Computed values

Ba$_{2}$Pb$_{2}$Ta$_{3}$NbO$_{12}$ (space group I4mm)
functional: PBEsol+DMFT
calculated energy gap: 0.00 eV

TaMo$_{3}$C$_{2}$N$_{2}$ (space group P$\bar{6}$m2)
functional: PBEsol
bulk modulus B: 367 GPa

Bi$_{2}$Sb$_{2}$Te$_{3}$ (space group R$\bar{3}$m), neutral Te-on-Sb antisite defect, 28-atom cell, from the pure elements
functional: rev-vdW-DF2
formation energy: 0.71 eV

ZnSnSb2 (space group I-42d), Si substituting for Zn, 1 in 8
functional: r2SCAN
remark: doubtful: the moment doesn't fit the electron count, so bands are partly filled on this k-mesh
calculated HOMO-LUMO gap: 0.000 eV

Zr$_{2}$TiS$_{6}$ (space group P$\bar{3}$m1), neutral missing S atom (site 2 of 3), 36-atom cell
functional: HSE06+D3(BJ)
remark: doubtful: the moment doesn't fit the electron count, so bands are partly filled on this k-mesh
calculated largest E$_{g}$ near the Fermi energy: 0.338 eV
calculated HOMO-LUMO gap: 0.000 eV
cell spin magnetic moment: 1.5 μB
maximum site-projected spin moment: 0.195 μB

Mg3NbIr4 (space group P4/mmm), Sn substituting for Mg (site 3 of 3), 1 in 12
functional: MS1
DOS near E$_{F}$ (about ±0.4 eV): 0.185 states/eV per atom

AgHgSI (space group Pmma)
functional: PET-OMat-S (machine-learned potential)
V/N: 30.9 Å³/atom
expt.: volume 29.06 Å³/atom (diffraction)

Ni$_{3}$Cu (space group C2/m), Cd substitutional on Cu, 1 in 9
functional: r2SCAN
cell length a: 4.315 Å
lattice constant b: 2.487 Å
cell length c: 8.273 Å
doped-site bond distance d$_{avg}$, averaged over the 12 nearest neighbours: 2.566 Å
relative change in mean atomic volume: 2.041 %

Sc4Zr3TiCo8 (space group Pm-3m)
functional: PBEsol
V/N: 14.6 Å³/atom

Sr$_{4}$Zr$_{4}$O$_{11}$ (space group P1), neutral missing Zr atom (site 3 of 4), 38-atom cell, from the pure elements
functional: vdW-DF3-opt2
remark: doubtful: it includes the strain energy of another functional's geometry
formation energy: 1.63 eV

Rb$_{2}$HOBr(100) (space group P2$_{1}$/m), 13.1 Å film
functional: LDA
remark: doubtful: it includes the strain energy of another functional's geometry
surface formation energy: 0.24 J m⁻²

YRh$_{2}$Bi$_{2}$ (space group Pmmn)
functional: rev-vdW-DF2
calculated energy gap: 0.00 eV